Ga8TeSe7 [P3m1] (-0.75% uniaxial strain along [11-20]) was studied in B3LYP+SOC, where its theoretical smallest direct gap equals 1.402 eV. trigonal SnSi5C6 [P3m1] was studied in GGA-PBEsol, where its average volume per atom equals 11.2 Å³ per atom. ZrInSi2 [P4/mmm] was studied in optB88-vdW, where its density of states N(E) averaged over approximately EF ± 0.2 eV equals 0.607 states/eV per atom. cubic Rh2CuV [Fm-3m] was studied in r²SCAN, where its lowest optical phonon frequency at Γ (imaginary shown as negative) equals 182.3 cm⁻¹. Within SG4, RbTaF6 [Fm-3m] (+1% uniaxial strain along [001]) is found to have a total (electronic + ionic) dielectric constant of 3.7. tetragonal CuTiP2 [P4/nmm] was studied in GGA-PBEsol (remark: without LO-TO splitting), where its highest-frequency Γ mode without LO–TO splitting equals 370 cm⁻¹. Within WC, monoclinic Mg2NaInSe4 [Cm] is found to have a formation energy per atom of -1.00 eV per atom. rhombohedral GaS [R3m] was studied in r²SCAN+D3(BJ), where its density ρ equals 3.945 g/cm3, its mean nearest-neighbour distance equals 2.326 Å, its lattice constant a equals 3.576 Å, its unit cell dimension c equals 23.21 Å and its mean distance d_avg of the 3 nearest atoms from the S site equals 2.326 Å. Experimentally, GaS (R3m) has a = 3.601, c = 23.38 Å (3-layer polytype, powder, X-ray diffraction). Experimentally, GaS (P63/mmc) has a density of 3.86 g/cm³ (298 K).